First-principles data

perovskite (SrTiO$_{3}$)_8 cell with Y occupying 1 and Nb occupying 1 of the Ti positions, zero-stress geometry in P1, lowest-energy atomic arrangement found, axes chosen so that a$_{pc}$ ≤ b$_{pc}$ ≤ c$_{pc}$ by LDA (remark: not checked against measurements) -> unit-cell dimension a 3.912 Å, length of lattice vector b 3.917 Å, cell parameter along the c axis 3.923 Å, formula-unit volume 60.11 Å³, average inter-octahedral bond angle at the shared anions 162.9 °, maximum deviation of the cell angles from 90° 0.2 °
polar Pca2₁ phase of Hf$_{0.5}$Zr$_{0.5}$O$_{2}$ with 6.25 cat.% Sc and compensating vacancies on 1.56% of O sites, 0 GPa, Hf$_{15}$Zr$_{15}$Sc$_{2}$O$_{63}$ quasirandom supercell, single configuration by r²SCAN+rVV10 (remark: not checked against measurements) -> a-axis length 5.241 Å, unit-cell dimension along the b axis 5.040 Å, unit-cell edge c 5.074 Å
zinc blende AlN with Ca on 16.7% of the cation sites and Si on 16.7% of the cation sites, stress-free, one quasi-random Al32Ca8Si8N48 cell by r²SCAN+rVV10 (remark: not checked against measurements) -> a-axis length 4.466 Å
Be-substituted wurtzite GaN, 12.5% on cation sites, with 4.17% of N sites vacant to compensate, 0 GPa, Ga$_{42}$Be$_{6}$N$_{46}$ quasirandom supercell, single configuration by r²SCAN (remark: not checked against measurements) -> a-axis length 3.159 Å, unit-cell edge c 5.139 Å
hexagonal WC (P$\bar{6}$m2, hexagonal) by r²SCAN -> unit cell dimension a 2.9127 Å, unit-cell edge length c 2.8357 Å; vs lab value: a = 2.906, c = 2.837 Å (X-ray diffraction)
hexagonal ScRuSi (P$\bar{6}$2m, hexagonal) by r²SCAN -> unit cell dimension a 6.890 Å, unit-cell edge length c 3.361 Å; vs lab value: a = 6.878, c = 3.375 Å (hexagonal Fe2P-type (ZrNiAl-type), 300 K, powder XRD)
planar-constrained hexagonal h-GaN with 33.3% of the cations replaced by Y, wz (0001) in-plane lattice, ε$_{∥}$ = +3%, 1 SQS, Ga$_{32}$Y$_{16}$N$_{48}$ by r²SCAN+rVV10 (remark: not checked against measurements) -> a-axis length 3.499 Å, unit-cell edge c 4.880 Å
SrZrO$_{3}$ with the perovskite structure, biaxially strained (001) film, ε = +2%, Pnma structure, pseudocubic axes a$_{pc}$ ≤ b$_{pc}$ by r²SCAN+rVV10 (remark: not checked against measurements) -> unit-cell dimension a 4.182 Å, length of lattice vector b 4.182 Å, cell parameter along the c axis 4.046 Å, formula-unit volume 70.77 Å³, average inter-octahedral bond angle at the shared anions 156.5 °